AuIn (Pm-3m)
functional: DFT (r2SCAN)
D(E) averaged from about 0.2 eV below to about 0.2 eV above EF: 0.397 states/eV per atom
Fermi-surface average of vF: 11.89 10⁵ m/s

AgInSiSe4 (I-4)
functional: PET-MAD-S 1.6 (machine-learned potential)
E_form: -0.54 eV per atom

Zn3HgSe4 (P-43m)
functional: PET-MAD-S 1.6+D3(BJ) (machine-learned potential)
Tr(κL)/3 at 300 K: 2.483 W/(m·K)
average lattice thermal conductivity of the isotopically pure crystal at 300 K: 2.532 W/(m·K)

chalcopyrite magnesium silicon nitride
functional: DFT (r2SCAN)
minimum optical phonon frequency ω_min at the Γ point (imaginary modes negative): 304.4 cm⁻¹
Tr(κL)/3 at 300 K: 66.91 W/(m·K)
κL perpendicular to c at 300 K: 69.85 W/(m·K)
phonon thermal conductivity along the c-axis at 300 K: 61.04 W/(m·K)
average lattice thermal conductivity of the isotopically pure crystal at 300 K: 71.64 W/(m·K)
measured: MgSiN2 (Pna21): thermal conductivity = 21.9 W/(m K) (ceramic), thermal conductivity = 23 W/(m K) (polycrystal, 300 K), thermal conductivity = 23 W/(m K) (ceramic, 300 K)

CaAg2In (Fm-3m), at 6 GPa
functional: hybrid DFT (HSE06)
remark: without LO-TO splitting
highest-frequency Γ mode without LO–TO splitting: 223 cm⁻¹

V2Al3 (P4/m), lattice fixed to that of Ti2Al3
functional: hybrid DFT (HSE06)
D(E) averaged from about 0.2 eV below to about 0.2 eV above EF: 0.468 states/eV per atom

PtAg5 (P4/mmm)
functional: DFT (r2SCAN)
volume per atom: 16.8 A^3/atom

BaPdP (P63/mmc)
functional: DFT-PBEsol
remark: doubtful
D(E) averaged from about 0.2 eV below to about 0.2 eV above EF: 0.643 states/eV per atom

Hf2ZrGa3 (Cmmm), +1.5% biaxial strain in the (001) plane
functional: HISS
theoretical band gap: 0.00 eV

RbNaLiAs (R3m)
functional: DFT (r2SCAN)
remark: doubtful: the gap is so narrow that the bands may be inverted
average electron effective mass: 0.13 m0

Ca4PtPd (C2/m)
functional: HISS
D(E) averaged from about 0.2 eV below to about 0.2 eV above EF: 0.405 states/eV per atom

gallium(II) sulfide (GaS) (R-3m), -2% uniaxial strain parallel to [11-20]
functional: mBEEF
theoretical band gap: 2.22 eV
measured: GaS (3-layer polytype, R-3m): band gap = 2.55 eV (film, room-temperature photoluminescence)

Cs2RuBrCl5 (I4mm)
functional: DFT (LDA)
magnetization M: 0.22 μ_B/atom

full-Heusler TaFe2Al (Fm-3m), +0.8% isotropic strain within the (110) plane
functional: HSE12s
theoretical direct band gap: 1.749 eV

stannite CZTSe
functional: DFT-PBEsol
E_form: -0.37 eV per atom
measured: Cu2ZnSnSe4 (I-4): formation enthalpy = -0.5079 eV/atom (calorimetry of direct synthesis from the elements)

YGaH6 (R-3m)
functional: DFT (LDA)
D(E) averaged from about 0.2 eV below to about 0.2 eV above EF: 0.103 states/eV per atom

ScAlN2 (R-3m), at 8 GPa
functional: DFT-PBEsol
theoretical direct band gap: 2.489 eV

FrCdICl2 (P4/mmm)
functional: hybrid DFT (HSE06)
average electron effective mass: 0.21 m0

NbNiCu2 (P4mm), lattice fixed to that of MoNiCu2
functional: r2SCAN-L
theoretical band gap: 0.00 eV

MgBe2Se3 (Cc)
functional: DFT-PBEsol
directionally averaged hole effective mass (harmonic mean): 0.454 m0
VRH shear modulus G: 32.56 GPa
E_VRH: 83.96 GPa
VRH Poisson's ratio: 0.289
polycrystalline P-wave velocity: 5.283 km/s

Ga3AlP2Sb2 (P3m1), +1% uniaxial strain parallel to [11-20]
functional: DFT (r2SCAN)
minimum optical phonon frequency ω_min at the Γ point (imaginary modes negative): 43.23 cm⁻¹

Cd3HgSSe3 (Amm2)
functional: DFT-PBEsol
volume per atom: 27.4 A^3/atom

CdPbSn2S3Se (Pm)
functional: PET-OMAD-S (machine-learned potential)
minimum optical phonon frequency ω_min at the Γ point (imaginary modes negative): 26.84 cm⁻¹

In2Se (P-3m1), -1% biaxial strain in the (11-20) plane
functional: hybrid DFT (HSE06)
D(E) averaged from about 0.2 eV below to about 0.2 eV above EF: 0.262 states/eV per atom
Fermi-surface average of vF: 8.705 10⁵ m/s
ΔE vs. the undeformed cell: 1.109 meV/atom
mean in-plane stress σ∥ (positive = tensile): -0.651 GPa